Computed values

TaWMo4P6 (space group P1), neutral missing Mo atom (V_Mo) (site 4 of 4), 36 atoms per supercell by PBEsol → electronic DOS in a window of about ±0.4 eV centered on the Fermi energy 0.398 states/eV per atom
τ-MnAl (space group P4/mmm), Ge substituting for Al, 1 in 16 by HSE06 → electronic DOS in a window of about ±0.4 eV centered on the Fermi energy 0.403 states/eV per atom, spin polarization near E_F -35.06 %, largest on-site spin moment 3.957 μB
TiPd5Sb (space group P4/mmm) by HSE06 → electronic DOS in a window of about ±0.4 eV centered on the Fermi energy 0.379 states/eV per atom
MgCuMn3O8 (space group C2/m), Sb substituting for Mn (site 1 of 2), 1 in 6 by r2SCAN → electronic DOS in a window of about ±0.4 eV centered on the Fermi energy 0.236 states/eV per atom, spin polarization near E_F -7.93 %, net spin magnetization integrated over the cell 16.06 μB, largest on-site spin moment 3.713 μB
Pd3Cu5 (space group Cmmm), neutral missing Cu atom (V_Cu) (site 2 of 3), 32 atoms per supercell by PBEsol → electronic DOS in a window of about ±0.4 eV centered on the Fermi energy 0.604 states/eV per atom
Mg3Sc2Ru (space group P4/mmm), Cd substituting for Mg (next to 12 Mg), 1 in 27 by HSE06 → electronic DOS in a window of about ±0.4 eV centered on the Fermi energy 0.342 states/eV per atom
Hf6NiGa2 (space group P-62m) by PBEsol → electronic DOS in a window of about ±0.4 eV centered on the Fermi energy 0.954 states/eV per atom, arithmetic mean of the Voigt and Reuss shear moduli 66.73 GPa, VRH Young's modulus 171.1 GPa, elastic stiffness c11 217.0 GPa, elastic stiffness c12 86.64 GPa, elastic stiffness c13 93.11 GPa
Sr2Zn3Ga4Si (space group P-4m2), neutral Ga vacancy (site 1 of 3), 30-atom cell by r2SCAN → electronic DOS in a window of about ±0.4 eV centered on the Fermi energy 0.308 states/eV per atom
HfTiSb (space group P4/nmm), Sn substituting for Sb, 1 in 8 by TM → electronic DOS in a window of about ±0.4 eV centered on the Fermi energy 0.647 states/eV per atom
V7SiAl4C4 (space group P-3m1), middle pair by SOGGA11 → electronic DOS in a window of about ±0.4 eV centered on the Fermi energy 0.608 states/eV per atom
BaPd5 (space group P6/mmm), Cd substituting for Pd (6-fold site), 1 in 30 by r²SCAN+SOC → electronic DOS in a window of about ±0.4 eV centered on the Fermi energy 0.799 states/eV per atom
V13W3 (space group Amm2), W-site Mo (Mo_W) (next to 12 V and 2 W), 1-in-6 replacement by r2SCAN → electronic DOS in a window of about ±0.4 eV centered on the Fermi energy 1.363 states/eV per atom
BaCaZn2Ga2 (space group P-3m1), Ga-site Al (Al_Ga), 1-in-8 replacement by vdW-DF-cx → electronic DOS in a window of about ±0.4 eV centered on the Fermi energy 0.534 states/eV per atom
Ta3Nb4N7 (space group Amm2), N-site O (O_N) (site 1 of 7), 7.14% O doping by HSE12s → electronic DOS in a window of about ±0.4 eV centered on the Fermi energy 0.105 states/eV per atom
BaAgSi (space group Immm) by HSE03 → electronic DOS in a window of about ±0.4 eV centered on the Fermi energy 0.551 states/eV per atom
Au6AgSn5 (space group Pm), Ag-site Zn (Zn_Ag), 1-in-4 replacement by PBEsol → electronic DOS in a window of about ±0.4 eV centered on the Fermi energy 0.359 states/eV per atom
Co2PtNi3Al6 (space group P2/m) by AM05 → electronic DOS in a window of about ±0.4 eV centered on the Fermi energy 0.528 states/eV per atom, spin polarization near E_F -0.03 %, largest on-site spin moment 0.354 μB
MgV2O4 (space group P3m1), vanadium-site Sn (Sn_V) (site 6 of 6), 1-in-12 replacement by r²SCAN+rVV10 → electronic DOS in a window of about ±0.4 eV centered on the Fermi energy 0.385 states/eV per atom, spin polarization near E_F 98.02 %, net spin magnetization integrated over the cell 21 μB, largest on-site spin moment 1.625 μB
SnSi8C (space group Cm) by GFN1-xTB (tight binding) → electronic DOS in a window of about ±0.4 eV centered on the Fermi energy 0.216 states/eV per atom
Zr5N5O2 (space group C2/m), neutral missing Zr atom (V_Zr) (next to 4 N and 2 O), 36 atoms per supercell by HSE06 (remark: doubtful: the average over energy may be far from the value at the Fermi level itself, and can even change the other way) → electronic DOS in a window of about ±0.4 eV centered on the Fermi energy 0.117 states/eV per atom
Zr10FeSb5 (space group C2), neutral missing Zr atom (V_Zr) (15-fold site), 32 atoms per supercell by r2SCAN → electronic DOS in a window of about ±0.4 eV centered on the Fermi energy 0.777 states/eV per atom, spin polarization near E_F -0.75 %, net spin magnetization integrated over the cell 4.691 μB, largest on-site spin moment 2.804 μB
Sc2Pd4ZnIn (space group R-3m), Sc-site Hf (Hf_Sc), 1-in-8 replacement by r²SCAN+SOC → electronic DOS in a window of about ±0.4 eV centered on the Fermi energy 0.504 states/eV per atom
Ti2Pd2Au2InAl (space group P-4m2), neutral Al vacancy, 32-atom cell by r2SCAN (remark: doubtful: the average over energy may be far from the value at the Fermi level itself, and can even change the other way) → electronic DOS in a window of about ±0.4 eV centered on the Fermi energy 0.593 states/eV per atom
La2ScPdO6 (space group C2/m), N substituting for O (4-fold site), 1 in 18 by PBEsol → electronic DOS in a window of about ±0.4 eV centered on the Fermi energy 0.273 states/eV per atom
Ti8C4NO3 (space group R-3m) by r²SCAN+rVV10 → electronic DOS in a window of about ±0.4 eV centered on the Fermi energy 0.370 states/eV per atom
RuPt6Pd (space group P4/mmm) by PBEsol → electronic DOS in a window of about ±0.4 eV centered on the Fermi energy 1.409 states/eV per atom
Fe3Co5 (space group P3m1) by r2SCAN → electronic DOS in a window of about ±0.4 eV centered on the Fermi energy 0.856 states/eV per atom, spin polarization near E_F -69.98 %, largest on-site spin moment 2.840 μB
MgPt2Zn2Ga2 (space group R-3m), Pt-site Al (Al_Pt), 1-in-8 replacement by v2-sregTM → electronic DOS in a window of about ±0.4 eV centered on the Fermi energy 0.289 states/eV per atom
Co2FeSi (space group Fm-3m) by PBEsol+SOC → electronic DOS in a window of about ±0.4 eV centered on the Fermi energy 1.125 states/eV per atom, largest on-site spin moment 2.698 μB, maximum on-site orbital magnetic moment (absolute value) 0.067 μB [measured: ordered moment 2.6 μB (L2_1 full Heusler, for Fe, 300 K, XMCD at L2)]
La8As3P3N (space group R-3m) by r2SCAN → electronic DOS in a window of about ±0.4 eV centered on the Fermi energy 0.547 states/eV per atom
LaYCd6 (space group P4/mmm) by r2SCAN → electronic DOS in a window of about ±0.4 eV centered on the Fermi energy 0.346 states/eV per atom, arithmetic mean of the Voigt and Reuss shear moduli 23.06 GPa, VRH Young's modulus 61.44 GPa, elastic stiffness c11 97.98 GPa, elastic stiffness c12 33.99 GPa, elastic stiffness c13 51.72 GPa
YScNb2Ge2 (space group P4mm), neutral H interstitial, 24-atom cell by r2SCAN → electronic DOS in a window of about ±0.4 eV centered on the Fermi energy 0.637 states/eV per atom